{"compound": "C10H11NTe", "space_group": "P-1", "system": "under 4 GPa", "lab value": "C10H11NTe (P-1) at ambient pressure: volume = 11.24 Å³/atom (294 K, diffraction)", "method": "rVV10", "cell volume per atom [Å^3/atom]": 8.7}
{"compound": "AuNCO", "space_group": "Cmcm", "system": "under 8 GPa", "method": "HSE06+D3", "effective mass of electrons [mₑ]": 0.21}
{"compound": "Y8InSb3Te4", "space_group": "R-3m", "method": "DFT (r2SCAN)", "calculated band-gap energy [eV]": 0.00}
{"compound": "Sc12AlSn3", "space_group": "P4/mmm", "method": "MACE-MPA-0 (machine-learned potential)", "Voigt–Reuss–Hill shear modulus [GPa]": 36.47, "aggregate Young's modulus Y (VRH) [GPa]": 90.88, "c11 [GPa]": 92.68, "c12 [GPa]": 43.35, "c13 [GPa]": 43.55, "c33 [GPa]": 90.56}
{"compound": "IrCo3", "space_group": "Imm2", "method": "hybrid DFT (HSE06)", "calculated band-gap energy [eV]": 0.00}
{"compound": "GeSi13", "space_group": "Cm", "system": "-1.6% uniaxial strain along [010]", "method": "DFT (PBEsol)", "energy difference ΔE with respect to the unstrained lattice [meV atom⁻¹]": 2.606, "uniaxial stress (tension positive) [GPa]": -2.574}
{"compound": "ordered PtGeTe0.5Se0.5", "space_group": "P21", "system": "+2% strain along [010], no Poisson relaxation", "method": "DFT (PBEsol)", "energy difference ΔE with respect to the unstrained lattice [meV atom⁻¹]": 5.544, "uniaxial stress (tension positive) [GPa]": 4.696}
{"compound": "ordered Ge0.375Sn0.375Si0.25", "space_group": "Cm", "system": "under biaxial strain of +0.5% in the (001) plane", "method": "DFT (PBEsol)", "remark": "doubtful: the gap is so narrow that the bands may be crossed or inverted", "calculated band-gap energy [eV]": 0.04}